Simulation summary

- W2Nb2Si3Ge in Pmm2: DFT-PBEsol cell volume per atom 15.3 Å³ per atom
- CuInBr4 in P3m1: DFT (LDA) cell volume per atom 23.8 Å³ per atom
- beta1-Cu3Al in Fm-3m: MS2 cell volume per atom 12.0 Å³ per atom
- Na3ClI2 in P-3m1, +3% biaxial strain in the (0001) plane: DFT (LDA) cell volume per atom 27.7 Å³ per atom
- SiGe3 in P-4m2, -2% biaxial strain in the (001) plane: PET-MAD-S 1.6 (machine-learned potential) cell volume per atom 21.6 Å³ per atom
- half-Heusler lithium zinc phosphide, +1% uniaxial strain along [001]: DFT (LDA) cell volume per atom 14.9 Å³ per atom [observed: unstrained LiZnP (F-43m): volume = 16.08 Å³/atom (diffraction)]
- W4Mo3N7 in P-6m2, +1.2% biaxial strain in the (11-20) plane: DFT-PBEsol cell volume per atom 10.2 Å³ per atom
- AgGaOSe in R3m: DFT (LDA) cell volume per atom 14.8 Å³ per atom
- GeSi7 in C2/m, -1.5% biaxial strain in the (010) plane: Tersoff (force field) cell volume per atom 19.9 Å³ per atom
- B2 cobalt aluminide: DFT-r2SCAN cell volume per atom 11.2 Å³ per atom
- TiV4Si3 in I4/mcm: SevenNet-0 (machine-learned potential) cell volume per atom 13.4 Å³ per atom
- WTiO4 in Pmn21: DFT-PBEsol cell volume per atom 10.8 Å³ per atom
- WMo3S8 in Pmm2, +1% biaxial strain in the (010) plane: PBE+D3(BJ) cell volume per atom 17.6 Å³ per atom
- CsPbCl2Br in P4/mmm, +1.2% biaxial strain in the (100) plane: DFT-PBE cell volume per atom 40.5 Å³ per atom
- MgCuO2 in P4mm: rev-vdW-DF2 cell volume per atom 13.1 Å³ per atom
- RhCu2Al3 in Fmm2, at 5 GPa: DFT-r2SCAN cell volume per atom 13.3 Å³ per atom
- K6ZnSe4 in P63mc, at 1 GPa: PET-MAD-S 1.6 (machine-learned potential) cell volume per atom 30.8 Å³ per atom
- TiNaTeSe in R3m, at 8 GPa: DFT-PBEsol cell volume per atom 19.9 Å³ per atom
- WC-type niobium mononitride, +1% biaxial strain in the (0001) plane: DFT-r2SCAN cell volume per atom 11.0 Å³ per atom [observed: unstrained NbN (P-6m2): volume = 10.44 Å³/atom (diffraction)]
- CoAu3AgCd3 in P4mm: WC cell volume per atom 17.0 Å³ per atom
- Cs3LuF3Br3 in R3m, at 1 GPa: DFT-PBEsol cell volume per atom 29.8 Å³ per atom
- moissanite-6H (silicon carbide), +2.4% biaxial strain in the (11-20) plane: DFT-PBEsol cell volume per atom 10.8 Å³ per atom [observed: unstrained SiC (6-layer polytype, P63mc): volume = 10.36 Å³/atom (diffraction)]
- copper(I) oxide in Pn-3m: DFT-r2SCAN cell volume per atom 12.8 Å³ per atom [observed: volume = 12.97 Å³/atom (diffraction)]
- MnCoPdNi in Pmmm: DFT-PBEsol cell volume per atom 12.0 Å³ per atom
- aluminium tantalate in P1, Cm order with 62% unlike pairs: DFT-r2SCAN cell volume per atom 12.4 Å³ per atom [observed: AlTaO4 (C2/m): volume = 11.73 Å³/atom (diffraction)]
- TaNbRu5Co in Immm: DFT-r2SCAN cell volume per atom 14.1 Å³ per atom
- FeCoPt2 in Pmmm: DFT-PBEsol cell volume per atom 13.2 Å³ per atom
- MnNiGeSn in F-43m: PET-OMat-S (machine-learned potential) cell volume per atom 16.5 Å³ per atom
- rocksalt strontium telluride in Fm-3m: DFT-PBE cell volume per atom 37.9 Å³ per atom
- Sn in Pm-3m, at 1 GPa: DFT-r2SCAN cell volume per atom 28.0 Å³ per atom [observed: Sn (I41/amd) at ambient pressure: volume = 27.06 Å³/atom (298 K, diffraction)]
- Sr4Hf3O10 in I4/mmm: DFT-PBEsol cell volume per atom 14.3 Å³ per atom
- Al2NP in P3m1, -2.4% biaxial strain in the (0001) plane: DFT-PBE cell volume per atom 14.9 Å³ per atom